Computed values

| Compound | Space group | Case | Theory | V/N [Å^3/atom] | expt. |
|---|---|---|---|---|---|
| β-cristobalite-type GeO2 | I-42d | - | DFT-PBEsol | 16.1 | GeO2 (P42/mnm): volume 9.21 Å³/atom (diffraction) |
| HfZrTi2Pd4Cu4Ga4 | I-42m | at p = 7.5 GPa | DFT-r2SCAN | 14.3 | - |
| TiNi5As | P4/mmm | - | vdW-DF2 | 13.7 | - |
| ZrCrAl6 | P4/mmm | - | MACE-MPA-0 (machine-learned potential) | 15.9 | - |